Calculations on the (107) facet of Ca-Ac compound Ca5Ac2 in I4/mmm with DFT-r2SCAN yield a work function φ of 3.01 eV.

With r2SCAN+rVV10, we obtain for the (10-1) surface of Mg5CdS6 in C2/m a specific surface energy of 0.60 J/m².

With DFT-HSE06, we obtain for Ca2NI in P63/mmc an E_form of -1.22 eV per atom.

Experimentally, NaCN2H (Pbcm) has a volume of 11.86 Å³/atom (diffraction). Calculations on NaCN2H in Pbcm with DFT-r2SCAN yield a V/N of 11.6 A^3/atom.

Calculations on CoPt3O6 (cobalt platinum oxide) in Cmmm with r2SCAN+U yield a net spin moment of 0.00 μB per atom.

Calculations on Ca2InTaO6 in P21/c with DFT-r2SCAN yield a D_calc of 6.28 g/cm^3, an energy relative to competing phases of -12 meV/atom and a cohesive energy per atom of 6.14 eV per atom.

Calculations on ZrSe3 (zirconium selenide) in P21/m with rev-vdW-DF2 yield a D_calc of 5.71 g/cm^3 and an energy relative to competing phases of -55 meV/atom.

With revTPSS, we obtain for Rh4Si5 (rhodium silicide) in P21/m an E_form of -0.78 eV per atom.

Calculations on the (01-18) facet of InSbSe3 in R3m with r2SCAN+rVV10 yield a specific surface energy of 0.38 J/m².

With DFT-r2SCAN, we obtain for the (10-1) facet of Ti3TaN2 (titanium tantalum nitride) in P21/m a specific surface energy of 2.71 J/m².

Calculations on interstitial nitrogen in Ga3Sr3SbSi2O14 in P321 with the study of a defect (r2SCAN, against HSE06's band edges) yield a defect formation energy for a midgap Fermi level, minimized over the allowed atomic chemical potentials of 4.87 eV and a formation energy of the interstitial with the Fermi level at midgap, referenced to the pure element of 3.84 eV.

Calculations on the (100) surface of Ag3TaS4 in P-43m with DFT-r2SCAN yield a specific surface energy of 0.33 J/m².